r2SCAN+D4 gives CaCu5-type Ni₅La in P6/mmm an incompressibility of 151 GPa. When Ni5La (P6/mmm) is measured, the bulk modulus is 137.4 GPa (ultrasound). PBE predicts that corundum-type Ti₂O₃ in R-3c has an incompressibility of 213 GPa. Measurements on Ti2O3 (R-3c) find a bulk modulus of 208 GPa. revTPSS predicts that fluorite CdF2 in Fm-3m has an incompressibility of 102 GPa. In experiments on it, the bulk modulus is 105.4 GPa (adiabatic). HSE06 gives orthorhombic CsPbBr3 in Pnma an incompressibility of 18 GPa. Measurements on it find a bulk modulus of 17.5 GPa (orthorhombic perovskite, 300 K, high-pressure synchrotron powder XRD).